monoclinic CaP4(010) surface (P21/c), 5.2 Å slab | BLYP | ionization potential: 4.9 eV
monoclinic TeSe3O8 (C2) | r²SCAN (remark: doubtful: the cell and its end members may not have kept one structure) | energy of mixing from TeO2 and SeO2 in the P41212 structure: -10.84 meV/atom
tetragonal ZnRh5W4(110) surface (P4/mmm), 3.9 Å slab | GGA-PBEsol | work function: 4.7 eV
orthorhombic Ga2IrHf5 (Fmmm), neutral Hf vacancy (VHf) (4-fold site), calculated in a cell of 32 atoms | SOGGA | density of states within about 0.4 eV of the Fermi level: 1.003 states/eV per atom
wurtzite InSb (P63mc) | PBEsol0 | volume: 34 Å³/atom [observed: InSb (F-43m): volume = 34.12 Å³/atom (diffraction)]
Nb2VCN2 (P3m1), F substituting for C (6-fold site), 1 in 8 | HSEsol | density of states within about 0.4 eV of the Fermi level: 0.263 states/eV per atom
TiAg2Al (P4/mmm), (110) surface, 8.4 Å film | r²SCAN | work function: 4.3 eV
orthorhombic In2Te(010) surface (Cmcm), 19.4 Å slab | MS0 | density of states within about 0.2 eV of the Fermi level: 0.342 states/eV per atom
tetragonal Zn7PtSr2 (P-4m2), neutral Zn vacancy (VZn) (site 5 of 5), calculated in a cell of 30 atoms | TASK | density of states within about 0.4 eV of the Fermi level: 0.375 states/eV per atom
cubic MoW2Ta (Fm-3m) | HSE (remark: doubtful: it includes the strain energy of another functional's geometry) | formation energy: -0.1 eV/atom
tetragonal Ru4WTa5(110) surface (P4/mmm), 4.5 Å slab | r²SCAN | surface energy: 2.4 J/m2
orthorhombic InZnNO (Pca21) | r²SCAN | formation energy: -0.9 eV/atom
Ti5Si3 (P63/mcm), Na substituting for Ti (15-fold site), 1 in 20 | r²SCAN | substitution energy: 2.9 eV
tetragonal FeSi2, Pt substituting for Si (PtSi), x_Pt = 6.25% | WC | density of states within about 0.4 eV of the Fermi level: 0.396 states/eV per atom
hexagonal La3CSb (P63/mmc) | GGA-PBEsol | density of states within about 0.2 eV of the Fermi level: 0.947 states/eV per atom | shear modulus (Hill average): 25.28 GPa | Young's modulus (Hill average): 65.35 GPa | elastic constant C11: 90.58 GPa | elastic constant C12: 47.25 GPa | elastic constant C13: 23.04 GPa
B-Ta2O5(001) surface, 10.7 Å slab | GGA-PBEsol | electron affinity: 5.6 eV [observed: Ta2O5 (phase not stated): electron affinity = 3.3 eV]